Calculated properties

A sheet of InSb3Se3S3 was studied in DFT-PBEsol (remark: doubtful), where its E_vac − E_CBM equals 4.59 eV. Within DFT-HSE06, the (010) surface of YCN (C2/m) (5.6 Å film) is found to have an E_vac − E_CBM of 1.95 eV. Within PBE0, the (11-20) surface of rhombohedral indium gallium magnesium oxide (InGaMgO4) (R3m) (t_film = 8.4 Å) is found to have an E_vac − E_CBM of 3.23 eV. Measurements on Si3N4 (amorphous) find an electron affinity of 2 eV. The (0001) surface of β-Si3N4 (P63/m) (5.8 Å film) was studied in DFT-PBEsol, where its E_vac − E_CBM equals 3.92 eV. Within DFT-PBE, the (11-20) surface of rhombohedral LaNaOSe (R3m) (t_film = 10.0 Å) is found to have an E_vac − E_CBM of 2.43 eV. The (001) surface of rutile CrO2 (P42/mnm) (7.2 Å film) was studied in DFT-r2SCAN, where its E_vac − E_CBM equals 6.31 eV. Within revPBE, the (100) surface of Ga4AlP5 (Imm2) (3.9 Å film) is found to have an E_vac − E_CBM of 3.56 eV. A sheet of monoclinic tungsten molybdenum sulfide (W2MoS6) (Cm) (layer count 2) was studied in HSE06@PBE (remark: doubtful), where its E_vac − E_CBM equals 3.77 eV. As measured, the (100) surface of Ga2O3 (C2/m) has an electron affinity of 4 eV (single crystal, (100) face, photoemission spectroscopy). The (100) surface of monoclinic Ga2O3 (t_film = 11.9 Å) was studied in revPBE+D3(BJ), where its E_vac − E_CBM equals 4.55 eV. A sheet of ZrMo2O8 (P-3m1) (3 layers) was studied in vdW-DF-cx, where its E_vac − E_CBM equals 5.73 eV. Within HSE06@PBE, the (11-20) surface of trigonal ordered CdSe0.5Te0.5 (P3m1) (t_film = 6.7 Å) is found to have an E_vac − E_CBM of 3.62 eV. Within HSE06@PBE, the (11-20) surface of trigonal potassium palladium carbide (K2PdC2) (P-3m1) (t_film = 7.8 Å) is found to have an E_vac − E_CBM of 1.98 eV. When SiO2 (phase not stated) is measured, the electron affinity is 0.9 eV. The (001) surface of α-cristobalite SiO2 (P41212) (5.3 Å film) was studied in DFT-PBE, where its E_vac − E_CBM equals 4.60 eV. Within HSE06@PBE, the (010) surface of orthorhombic ordered Sn0.5Ge0.5O2 (Cmmm) (t_film = 13.1 Å) is found to have an E_vac − E_CBM of 6.28 eV. A sheet of WSeTe (P63mc) (2 layers) was studied in PBE+D3(BJ) (remark: doubtful), where its E_vac − E_CBM equals 4.44 eV. Within HSE06@PBE, the (001) surface of trirutile-type Ta2MgO6 (t_film = 18.5 Å) is found to have an E_vac − E_CBM of 4.08 eV. The (100) surface of orthorhombic indium gallium arsenide (In2GaAs3) (Imm2) (t_film = 8.4 Å) was studied in AM05, where its E_vac − E_CBM equals 3.68 eV. The (100) surface of monoclinic zinc tin oxide (ZnSnO3) (C2/m) (t_film = 12.6 Å) was studied in DFT-PBE, where its E_vac − E_CBM equals 5.49 eV. Within PW91, the (11-20) surface of trigonal AlGa2P2As (P3m1) (t_film = 7.8 Å) is found to have an E_vac − E_CBM of 4.06 eV. The (11-20) surface of InGaBAs3 (P3m1) (5.8 Å film) was studied in DFT-PBEsol, where its E_vac − E_CBM equals 4.27 eV. The (100) surface of tetragonal ordered Ge0.5Si0.5O2 (P-421m) (t_film = 4.4 Å) was studied in DFT-PBE, where its E_vac − E_CBM equals 4.16 eV. In experiments on MgO (Fm-3m), the electron affinity is 0.85 eV. Within PBE+D3, the (001) surface of MgO (Fm-3m) (4.3 Å film) is found to have an E_vac − E_CBM of 1.89 eV. The (100) surface of orthorhombic MgGeN2 (Pna21) (11.0 Å film) was studied in DFT-PBEsol, where its E_vac − E_CBM equals 3.50 eV. The (110) surface of Cs2HgO2 (I4/mmm) (6.4 Å film) was studied in DFT (LDA), where its E_vac − E_CBM equals 1.70 eV. In the lab, Cu2S (phase not stated) shows an electron affinity of 4.4 eV. Within DFT-HSE06, the (001) surface of Cu2S (P43212) (13.0 Å film) is found to have an E_vac − E_CBM of 3.18 eV. A sheet of ZrHfP2I2 was studied in DFT-PBE, where its E_vac − E_CBM equals 4.34 eV. Within WC, the (11-20) surface of rhombohedral sodium tantalum niobium oxide (Na2TaNbO6) (R-3) (t_film = 8.3 Å) is found to have an E_vac − E_CBM of 3.84 eV. Within rev-vdW-DF2, a sheet of HfPtS4 (C2/m) (1 layer) is found to have an E_vac − E_CBM of 5.39 eV. When CdSe (hexagonal, P63mc) is measured, the electron affinity is 4.95 eV. The (110) surface of sphalerite-type CdSe (t_film = 13.2 Å) was studied in PBE+D3(BJ), where its E_vac − E_CBM equals 4.59 eV. The point defect Va_Se⁰ (3-fold site) in a sheet of Sb2Se2Te (-1.5% in-plane biaxial strain, 35-atom supercell) was studied in DFT-PBE (remark: doubtful), where its E_vac − E_CBM equals 4.49 eV. In the lab, ZrO2 (phase not stated) shows an electron affinity of 2.5 eV. Within DFT-r2SCAN, the (010) surface of ZrO2 (Pca21) (15.2 Å film) is found to have an E_vac − E_CBM of 3.43 eV. Within PBE0@PBE, the (010) surface of monoclinic hafnium tin oxide (HfSnO4) (P21/m) (t_film = 6.9 Å) is found to have an E_vac − E_CBM of 3.29 eV.